DFT results

compound  symmetry  system  method  volume [Å³ per atom]  experiment
L12 CrPt3  Pm-3m  +0.75% biaxial strain in the (110) plane  GGA-PBEsol  14.5  unstrained CrPt3 (Pm-3m): volume = 14.52 Å³/atom (diffraction)
HfCd  P4/nmm  -  optPBE-vdW  22.0  -
zinc blende beryllium selenide  #216  -  GFN1-xTB (tight binding)  17.0  -
Al<sub>4</sub>NbTi  #216  -  WC  15.7  -
AlZn<sub>2</sub>Au<sub>4</sub>  #139  -  r²SCAN  17.1  -
Fe<sub>2</sub>AgIO<sub>6</sub>  #146  -  HISS  12.3  -
WYN<sub>3</sub>  #6  +2.4% biaxial strain in the (001) plane  PET-OMat-S (machine-learned potential)  16.0  -
AgCu<sub>3</sub>K<sub>4</sub>  #25  -  HSEsol+SOC  33.1  -